We ran DFT-r2SCAN on CoNi3Cu4 (P4mm) and found that its unit cell dimension a is 3.520 Å and its cell parameter along the c axis is 7.109 Å.

When aluminum replacing zinc in Mg5Zn (Pmmm) (on 1 of 12 sublattice sites) is calculated with DFT-PBEsol, the unit cell dimension a is 3.100 Å, the lattice constant b is 3.124 Å, the cell parameter along the c axis is 12.95 Å, the average of the 12 shortest interatomic distances from the doping site is 2.953 Å and the volume change per atom is 0.245 %.

We ran DFT-r2SCAN on Ga substituting for Al (site 5 of 5) in CoNiCu3Al5 (P4mm) (1 in 20) and found that its unit cell dimension a is 2.911 Å, its cell parameter along the c axis is 14.60 Å, its average of the 14 shortest interatomic distances from the doping site is 2.687 Å and its volume change per atom is 0.049 %.

We ran DFT-r2SCAN on indium replacing silicon in Zr2MoSi2 (P4/mbm) (on 1 of 12 sublattice sites) and found that its unit cell dimension a is 6.771 Å, its cell parameter along the c axis is 3.805 Å, its average of the 9 shortest interatomic distances from the doping site is 2.796 Å and its volume change per atom is 1.888 %.

When Mn substituting for Mg in MgMoN2 (P63/mmc) (25% Mn) is calculated with DFT-HSE06, the unit cell dimension a is 2.898 Å, the cell parameter along the c axis is 10.59 Å, the average of the 6 shortest interatomic distances from the doping site is 2.220 Å and the volume change per atom is 1.425 %.

When HfTa5Mo6 (Immm) is calculated with DFT-r2SCAN, the unit cell dimension a is 4.565 Å, the lattice constant b is 6.461 Å, the cell parameter along the c axis is 13.71 Å, the theoretical density is 13.62 g/cm^3, the mean NN distance is 2.776 Å and the minimum interatomic distance is 2.767 Å.

Experiment gives ZnV2O4 (I41/amd) a = 5.953, c = 8.374 Å (1.8 K, neutron powder diffraction). When ZnV2O4 (I4_1/amd) is calculated with DFT-r2SCAN (remark: not the ground state; doubtful: the cell's symmetry or starting geometry may have kept it from a lower structure), the unit cell dimension a is 5.923 Å and the cell parameter along the c axis is 8.375 Å.

We ran DFT-r2SCAN on silver replacing iridium in MnIrCoGe (F-43m) (on 1 of 8 sublattice sites) and found that its unit cell dimension a is 5.953 Å, its average of the 8 shortest interatomic distances from the doping site is 2.635 Å and its volume change per atom is 1.508 %.